Calculated properties

Within AM05, MnVP2 (Pmn21) (-3% uniaxial strain along [100]) is found to have an electronic density of states near the Fermi level (within about 0.2 eV) of 0.820 states/eV per atom, an E_strain of 7.336 meV/atom and a uniaxial stress (tension positive) of -6.401 GPa.
BAlSb2 (R3m, #160) ((0001) in-plane biaxial strain of +1%) was studied in PBE+D3(BJ) (remark: doubtful: the average over energy may be far from the value at the Fermi level itself, and can even change the other way), where its electronic density of states near the Fermi level (within about 0.2 eV) equals 0.044 states/eV per atom.
Within RPBE, fcc Ca (Fm-3m) (-3% uniaxial strain along [001], other dimensions held) is found to have an electronic density of states near the Fermi level (within about 0.2 eV) of 1.303 states/eV per atom, an E_strain of 2.589 meV/atom and a uniaxial stress (tension positive) of -0.621 GPa.
Within GGA-PBEsol, a two-dimensional (2D) nanosheet of tantalum tungsten molybdenum sulfide Ta2W2MoS10 is found to have an electronic density of states near the Fermi level (within about 0.2 eV) of 0.352 states/eV per atom.
RuPb2GeO6 (I4/m, #87) was studied in GGA-PBEsol, where its electronic density of states near the Fermi level (within about 0.2 eV) equals 0.459 states/eV per atom, its spin polarisation near the Fermi level equals -81.71 % and its largest atomic spin magnetic moment equals 1.257 μB.
RuSn2 (I4/mcm) was studied in LDA, where its electronic density of states near the Fermi level (within about 0.2 eV) equals 0.665 states/eV per atom.
SnCd4S3Te2 (I4mm, #107) (keeping the Pb4SnS3Te2 lattice) was studied in r²SCAN, where its electronic density of states near the Fermi level (within about 0.2 eV) equals 0.100 states/eV per atom.
Within WC, the Cu-Co-Ni compound Cu3Co2Ni (P4/mmm, #123) is found to have an electronic density of states near the Fermi level (within about 0.2 eV) of 1.099 states/eV per atom, a spin polarisation near the Fermi level of -61.19 % and a largest atomic spin magnetic moment of 1.784 μB.
the calcium zirconium vanadium sulfide Ca2ZrVS6 (P-3m1, #164) was studied in optB86b-vdW, where its electronic density of states near the Fermi level (within about 0.2 eV) equals 0.389 states/eV per atom, its spin polarisation near the Fermi level equals 48.94 % and its largest atomic spin magnetic moment equals 0.521 μB.
ScBN2 (P-6m2, #187) was studied in LDA (remark: doubtful: it relaxed to a cell whose proportions differ from the given one's by over 8%), where its electronic density of states near the Fermi level (within about 0.2 eV) equals 0.411 states/eV per atom and its ⟨v_F⟩ equals 1.846 10⁵ m/s.
Within r²SCAN, the thorium copper germanide ThCu2Ge2 (P4/nmm, #129) is found to have an electronic density of states near the Fermi level (within about 0.2 eV) of 0.264 states/eV per atom.
NbW3CN3 (Cm) was studied in MS2, where its electronic density of states near the Fermi level (within about 0.2 eV) equals 0.495 states/eV per atom.
the copper tin zinc oxide CuSn2ZnO4 (P4mm, #99) (under 2 GPa pressure) was studied in PBE+D3(BJ), where its electronic density of states near the Fermi level (within about 0.2 eV) equals 0.225 states/eV per atom.
NbSeTe (P6_3mc, #186) was studied in PBE+D3(BJ), where its electronic density of states near the Fermi level (within about 0.2 eV) equals 0.999 states/eV per atom, its polycrystalline shear modulus in the Voigt-Reuss-Hill approximation equals 22.89 GPa, its VRH Young's modulus equals 58.84 GPa, its elastic tensor component C11 equals 120.0 GPa, its elastic tensor component C12 equals 39.13 GPa and its elastic tensor component C13 equals 9.29 GPa.
TiNb4CN4 (R3m, #160) was studied in GGA-PBE, where its electronic density of states near the Fermi level (within about 0.2 eV) equals 0.454 states/eV per atom.
Experiment gives Fe3Pt (Pm-3m) an ordered moment of 2.7 μB (for Fe). Within PW91, L12 Fe3Pt (Pm-3m, #221) is found to have an electronic density of states near the Fermi level (within about 0.2 eV) of 1.133 states/eV per atom, a spin polarisation near the Fermi level of -58.02 % and a largest atomic spin magnetic moment of 2.751 μB.
Within GGA-PBEsol, Hg2AsF (R3m, #160) (under 10 GPa pressure) is found to have an electronic density of states near the Fermi level (within about 0.2 eV) of 0.263 states/eV per atom and a ⟨v_F⟩ of 6.491 10⁵ m/s.
Within rev-vdW-DF2, ZrWCB (R3m) (+0.75% shear strain between [0001] and [1-100]) is found to have an electronic density of states near the Fermi level (within about 0.2 eV) of 0.390 states/eV per atom, a ⟨v_F⟩ of 4.623 10⁵ m/s, an E_strain of 0.449 meV/atom and a σ_shear of 1.600 GPa.
Within GGA-PBE, B2 ruthenium aluminide (uniaxial ε_[001] = +1.6%, ε_⊥ = 0) is found to have an electronic density of states near the Fermi level (within about 0.2 eV) of 0.824 states/eV per atom, a ⟨v_F⟩ of 5.385 10⁵ m/s, an E_strain of 3.373 meV/atom and a uniaxial stress (tension positive) of 4.809 GPa.
Within rSCAN, tellurium (Pm-3m, #221) (-1% uniaxial deformation along [110]) is found to have an electronic density of states near the Fermi level (within about 0.2 eV) of 0.559 states/eV per atom, a ⟨v_F⟩ of 15.68 10⁵ m/s, an E_strain of 0.255 meV/atom and a uniaxial stress (tension positive) of -0.199 GPa.
the lithium gold antimonide Li2AuSb (F-43m, #216) was studied in GGA-PBEsol, where its electronic density of states near the Fermi level (within about 0.2 eV) equals 0.079 states/eV per atom.
orthorhombic SnPd was studied in PW91, where its electronic density of states near the Fermi level (within about 0.2 eV) equals 0.240 states/eV per atom.
Within r²SCAN, a sheet of ZrSnSe3Te (remark: doubtful) is found to have an electronic density of states near the Fermi level (within about 0.2 eV) of 0.151 states/eV per atom.
the indium gallium selenide InGaSe3 (R32, #155) was studied in AM05, where its electronic density of states near the Fermi level (within about 0.2 eV) equals 0.140 states/eV per atom.